CsSi2O3N (P6_322, #182); r2SCAN+rVV10; modulus of rigidity: 64 GPa; E: 157 GPa
Bi2O(SO4)2 (C2, #5); PBE; volumetric mass density: 4.71 g/cm^3; energy above the convex hull of competing phases: 73 meV atom⁻¹; E_coh: 4.30 eV atom⁻¹
hematite (Fe2O3); r2SCAN+U; maximum altermagnetic spin splitting: 0.42 eV; altermagnetic (AM) stabilisation energy ΔE = min(E_non-AM) − min(EAM): 82.8 meV per magnetic atom
Hg2SnSe4 (I-4, #82); HSEsol; magnetic moment: 0.0 Bohr magnetons per atom
(H3O)MgAlF6 (Ima2); r2SCAN+rVV10; volumetric mass density: 2.49 g/cm^3; energy above the convex hull of competing phases: 10 meV atom⁻¹; E_coh: 4.56 eV atom⁻¹
(PH3)(HF)2 (P1, #1); r2SCAN+D4; volumetric mass density: 1.28 g/cm^3; energy above the convex hull of competing phases: 59 meV atom⁻¹
Ca2Cu3GaSb (P6_3/mmc, #194); r2SCAN; E_form: -0.5 eV atom⁻¹
CsMo(CO3)2 (R-3, #148); r2SCAN; magnetic moment: 0.0 Bohr magnetons per atom
Sr4Fe4O11 (P4/mmm, #123), element: Fe; r2SCAN, calibrated; δIS(⁵⁷Fe): 0.20 mm/s
Pd2IBr3 (C2, #5); HSE06+D3; mean atomic volume: 26 Å³/atom
GdOs2CP (Cmcm); r2SCAN; volumetric mass density: 12.92 g/cm^3; energy above the convex hull of competing phases: 152 meV atom⁻¹; E_coh: 6.82 eV atom⁻¹; DOS at the Fermi level: 0.32 per eV per atom
CsGdPt6Be2 (P6/mmm, #191); r2SCAN; mean atomic volume: 22 Å³/atom
BaFeF6 (C2/m); r2SCAN+U; F2 release energy: 0.75 eV per molecule; mass of F2 liberated in step 1 per unit mass of starting material: 6.2 %
elpasolite-type K2NaGaF6 (Fm-3m, #225); r2SCAN; E_form: -3.1 eV atom⁻¹
VO2 (Pca2_1, #29); r2SCAN+U; modulus of rigidity: 103.9 GPa; E: 271 GPa
Cs2Co2O5 (P6_3, #173); r2SCAN+U; mean atomic volume: 23 Å³/atom
TbPt2Zn (P6_3/mmc, #194); PBE (remark: 4f moments left out); magnetic moment: 0.0 Bohr magnetons per atom
HoAgSe2 (P2_12_12_1, #19); HSE06 (remark: 4f levels left out); calculated E_gap: 2.0 eV
TaIr (P4/mmm); r2SCAN; mean atomic volume: 16 Å³/atom; vs measured: TaIr (Pmma): volume = 15.47 Å³/atom (diffraction)
PbBrF (C2/m, #12); HSE06; calculated E_gap: 4.1 eV
alpha-MnTe; HSE06; calculated Eg^dir: 2.17 eV; vs measured: smallest direct gap = 1.3 eV (NiAs type, approximate)
CsAcMgTe3 (Cmcm, #63); PBEsol; calculated E_gap: 1.9 eV
AuVO4 (P4_2/m, #84); PBE; magnetic moment: 0.0 Bohr magnetons per atom
Cs2GaAlH4 (Pmc2_1, #26); HSE06; calculated E_gap: 1.5 eV
Magnéli phase V5O9; r2SCAN+U; volumetric mass density: 4.66 g/cm^3
CrB-type VB (Cmcm); r2SCAN; bulk modulus B: 288 GPa
CaBi2Cl2 (R-3m, #166); r2SCAN+rVV10; volumetric mass density: 5.36 g/cm^3; E_coh: 3.60 eV atom⁻¹
Ni2(AsO4)F (I4_1/amd, #141); r2SCAN+U; maximum altermagnetic spin splitting: 0.41 eV; mean altermagnetic band splitting: 0.080 eV; altermagnetic (AM) stabilisation energy ΔE = min(E_non-AM) − min(EAM): 0.1 meV per magnetic atom
LaHfSbO6 (P312, #149); PBE; mean atomic volume: 15 Å³/atom
BaZnSi (P6_3/mmc, #194); r2SCAN; E_form: -0.5 eV atom⁻¹
NbI3Br (C2); r2SCAN+rVV10; calculated E_gap: 0.8 eV
KClO4 (C2/c, #15); r2SCAN; calculated E_gap: 6.6 eV; vs measured: KClO4 (Pnma): band gap = 6.0 eV (approximate value)